Simulation summary

Task: estimate the LAK result for Ru2CaSiGe in I4mm.
Answer: heat of formation -0.65 eV/atom

Task: estimate the vdW-DF-cx result for Cu7Si in Fm-3m.
Answer: near-Fermi-level density of states (DOS, window half-width ≈ 0.2 eV) 0.266 states/eV per atom

Task: estimate the LAK result for MoCrSi4C6 in P3m1.
Answer: near-Fermi-level density of states (DOS, window half-width ≈ 0.4 eV) 0.184 states/eV per atom, spin polarisation near the Fermi level 15.81 % and maximum atom-resolved spin moment 2.295 μB

Task: estimate the hybrid DFT (HSE06) result for NiB2 in P6_3/mmc (remark: without LO-TO splitting).
Answer: highest-frequency Γ mode without LO–TO splitting 647 cm-1

Task: estimate the DFT (PBEsol) result for Al4NP2Bi in Pmm2 (on the lattice of Ga4NP2Bi) (remark: without LO-TO splitting).
Answer: highest-frequency Γ mode without LO–TO splitting 472 cm-1

Task: estimate the WC result for Ti4N in Pm-3m (on the lattice of Zr4N).
Answer: near-Fermi-level density of states (DOS, window half-width ≈ 0.2 eV) 1.363 states/eV per atom and maximum atom-resolved spin moment 0.004 μB

Q: What does DFT (PBEsol) give for B3AlP3As in Pmm2?
A: The aggregate shear-wave velocity V_S is 4.998 km s⁻¹ and the Debye temperature derived from elastic moduli is 684.8 K.

Task: estimate the DFT (r2SCAN) result for Sn2Rh in Fm-3m ((001)-plane biaxial strain: -2%).
Answer: theoretical density 8.997 g/cc, mean nearest-neighbour distance 2.733 Å, shortest Sn nearest-neighbour distance 2.733 Å, longest Sn–X distance (X = first-shell neighbor) 2.733 Å and strain component in the direction normal to (001) 2.356 %
Experimentally, unstrained Sn2Rh (CoGe2 type) has a density of 9.39 g/cm³ (low-temperature form).

Q: What does DFT (PBEsol) give for layered perovskite Nb2Sr2O7 in Cmc2_1?
A: The length of lattice vector a is 3.950 Å, the b-axis lattice constant is 26.83 Å, the lattice constant c is 5.687 Å, the theoretical density is 5.213 g/cc and the mean nearest-neighbour distance is 2.010 Å.
When Nb2Sr2O7 (Cmc21) is measured, a = 3.933, b = 26.726, c = 5.683 Å (on the paper's own axes) and the density is 5.206 g/cm³ (from XRD lattice parameters).

Q: What does DFT (r2SCAN) give for Ta3Ti3C4Si2 in P3m1?
A: The heat of formation is -0.84 eV/atom.

Task: estimate the HSEsol result for InSrNaF6 in P312 (pressurized to 2.5 GPa).
Answer: calculated minimum vertical band gap 7.881 eV

Task: estimate the hybrid DFT (HSE06) result for MgTiO3 in Cmcm.
Answer: atomic volume 9.6 Å³ per atom
In the lab, MgTiO3 (R-3) shows a volume of 10.25 Å³/atom (diffraction).

Task: estimate the DFT (r2SCAN) result for In2Ga3As4Sb in R3m (-2% biaxial strain in the (0001) plane) (remark: without LO-TO splitting).
Answer: highest-frequency Γ mode without LO–TO splitting 256 cm-1

Task: estimate the DFT (r2SCAN) result for PbMgCs2Se2S2 in C2.
Answer: heat of formation -1.08 eV/atom

Task: estimate the r2SCAN+D3(BJ) result for Bi4Se4Br3Cl in Cm.
Answer: mean distance between the bismuth site and the 6 closest atoms 2.935 Å

Q: What does MS2 give for MoZrS3Te in P3m1?
A: The net magnetization is 0.12 Bohr magnetons per atom.

Q: What does DFT (r2SCAN) give for 6H-SiC in P6_3mc ((10-10)-plane biaxial strain: +0.5%) (remark: without LO-TO splitting)?
A: The highest-frequency Γ mode without LO–TO splitting is 944 cm-1.
Experimentally, unstrained SiC (3-layer polytype, F-43m) has a highest zone-centre phonon of 795 cm⁻¹ (Raman).

Q: What does DFT (PBEsol) give for BaHBrCl in Pm (+1% biaxial strain parallel to (001), zero out-of-plane strain)?
A: The total energy per atom referenced to zero strain is 1.078 meV per atom and the mean in-plane stress (negative in compression) is 0.660 GPa.

Q: What does DFT (r2SCAN) give for MgCdO2 in R-3m (remark: without LO-TO splitting)?
A: The highest-frequency Γ mode without LO–TO splitting is 518 cm-1.

Task: estimate the PET-OMat-S (machine-learned potential) result for GaCdRhIr in F-43m.
Answer: softest optical mode frequency at q = 0 (negative if unstable) 132.3 cm-1

Q: What does MS-PBEl give for PtLaAs in I4_1md?
A: The heat of formation is -1.35 eV/atom.

Task: estimate the r2SCAN+rVV10 result for TaFeF6 in Fm-3m.
Answer: net magnetization 0.38 Bohr magnetons per atom

Q: What does DFT (r2SCAN) give for A15 BiNb3?
A: The length of lattice vector a is 5.352 Å, the theoretical density is 10.56 g/cc and the mean nearest-neighbour distance is 2.755 Å.
In the lab, it shows a = 5.32 Å (A15).

Task: estimate the GFN1-xTB (tight binding) result for GeC3 in Imm2.
Answer: atomic volume 8.8 Å³ per atom